Computed values

When GeSi3O8 (space group P-4) (+0.5% biaxial strain in the (001) plane) is calculated with GLLB-SC, the calculated smallest direct gap is 9.011 eV.

We ran HSE06@PBE on HfO₆Sr₂Zr (space group Fm3̄m, #225) and found that its calculated smallest direct gap is 5.370 eV.

When NbO₅Ta (space group Pm, #6) is calculated with DFT (PBE), the calculated smallest direct gap is 2.881 eV.

When AlO₄P (space group I4̄, #82) is calculated with GW (G0W0@LDA), the calculated smallest direct gap is 9.084 eV.

We ran DFT (PBE) on ordered PbS₀.₅Se₀.₅ (space group R3̄m, #166) and found that its calculated smallest direct gap is 0.461 eV. When PbS0.5Se0.5 (alloy, Fm-3m) is measured, the band gap is 0.33 eV (300 K).

When WSSe (space group Pm) (-2.4% biaxial strain in the (001) plane) is calculated with HSE06@PBE, the calculated smallest direct gap is 1.504 eV. As measured, WSSe (alloy, P63/mmc) has an optical gap of 1.77 eV (1 layer, micro-photoluminescence peak).

We ran PBE+U on HfZnO3 (space group R32) and found that its calculated smallest direct gap is 3.912 eV.

We ran PBEsol0 on CuAu-type CuInSe₂ (under 2 GPa pressure) and found that its calculated smallest direct gap is 0.785 eV. Experiment gives CuInSe2 (chalcopyrite, I-42d) at ambient pressure a band gap of 0.99 eV.

When Al₂AsGa₂P₃ (space group Cm, #8) (ε_[001] = +1%, uniaxial) is calculated with HSE06@PBE, the calculated smallest direct gap is 1.891 eV.

We ran DFT (PBE) on ScGaAl2N4 (space group Cm) (+1.6% biaxial strain in the (010) plane) and found that its calculated smallest direct gap is 3.014 eV.

We ran HSE06@PBE on CO₈Si₃ (space group C2/m, #12) and found that its calculated smallest direct gap is 5.280 eV.

When O₄RbScSi (space group P6₃, #173) is calculated with DFT (LDA), the calculated smallest direct gap is 4.052 eV.

When Ge₃N₈Zr₃ (space group C2, #5) ((100) in-plane biaxial strain of +0.5%) is calculated with GLLB-SC, the calculated smallest direct gap is 3.402 eV.

When ordered MoS₀.₂₅Se₁.₇₅ (space group Pm, #6) (ε_[100] = -1%, uniaxial) is calculated with DFT (LDA), the calculated smallest direct gap is 1.138 eV.

We ran GW (G0W0@PBE) on Janus SSeSn ((0001) in-plane biaxial strain of +1%) and found that its calculated smallest direct gap is 1.516 eV.

We ran PBE0 on AlGaPSb (space group Pmm2, #25) ((010)-plane biaxial strain: +2%, cell clamped out of plane) (remark: doubtful: the step to a band edge, which was taken from another method's bands, may not hold here) and found that its calculated smallest direct gap is 1.595 eV.